{"compound": "ZrTe2O6", "space_group": "P2_1/c", "method": "DFT (PBE)", "ΔH_f [eV/atom]": -1.80}
{"compound": "CrScLa2O6", "space_group": "C2/c", "method": "hybrid DFT (HSE06)", "computed minimum direct band gap [eV]": 4.60}
{"compound": "K2MnPdF6", "space_group": "Fm-3m", "method": "hybrid DFT (HSE06)", "maximum local moment m_max [Bohr magnetons]": 4.17, "saturation magnetisation μ_0M_s [T]": 0.23}
{"compound": "silver trifluoride", "space_group": "P6_122", "method": "DFT (r2SCAN)", "computed minimum direct band gap [eV]": 0.71}
{"compound": "mercurous chloride", "space_group": "P2_1/c", "method": "r²SCAN+rVV10", "V/N [Å^3/atom]": 26.0, "lab value": "HgCl (I4/mmm): volume = 27.35 Å³/atom (diffraction)"}
{"compound": "mercuric chloride", "space_group": "Pnma", "method": "r²SCAN+rVV10", "mass density [g/cc]": 5.70, "cohesion energy [eV/atom]": 1.97, "lab value": "density = 5.44 g/cm³ (293 to 298 K), cohesive energy = 125.8 kcal/mol, or 1.818 eV per atom (298 K)"}
{"compound": "BiCs4Cl", "space_group": "P4/mmm", "method": "hybrid DFT (HSE06)", "computed minimum direct band gap [eV]": 0.82}
{"compound": "Hf4N3", "space_group": "R-3m", "method": "DFT (r2SCAN)", "rigidity modulus [GPa]": 150.7, "Young's modulus [GPa]": 373}
{"compound": "Mo3C2", "space_group": "P6_3/mmc", "method": "DFT (r2SCAN)", "magnetic moment per atom [Bohr magnetons per atom]": 0.00}
{"compound": "RbEuCu2Se4", "space_group": "P4mm", "method": "DFT (r2SCAN)", "ΔH_f [eV/atom]": -0.94}
{"compound": "Cr3CsOS4", "space_group": "C2/m", "method": "DFT (r2SCAN)", "magnetic moment per atom [Bohr magnetons per atom]": 0.00}
{"compound": "MnPO3", "space_group": "P-31m", "method": "r²SCAN+U", "ΔH_f [eV/atom]": -2.27}